Experimentally, undoped Mg2PN3 (Cmc21) has a band gap of 5.3 eV (powder, N K-edge X-ray emission and absorption spectroscopy).
Task: estimate the r2SCAN meta-GGA result for a cobalt-for-phosphorus substitution (Co_P) in wurtzite-derived Mg2PN3 (1 in 6).
Answer: theoretical largest gap near EF 2.440 eV and theoretical occupied-unoccupied gap 0.958 eV